Computed values

trigonal Li2ZrF6 (P-31m); BEEF-vdW; formation energy per atom -3.55 eV/atom
spinel MnCr2S4; optB86b-vdW; volume per atom 17.7 Å^3/atom; vs experiment: volume 18.45 Å³/atom (diffraction)
FeB-type YPt (Pnma); PBE0; volume per atom 22.1 Å^3/atom
half-Heusler ZrNiSn; rev-vdW-DF2; calculated band-gap energy 0.49 eV; vs experiment: band gap 0.66 eV (half-Heusler, single crystal, ARPES)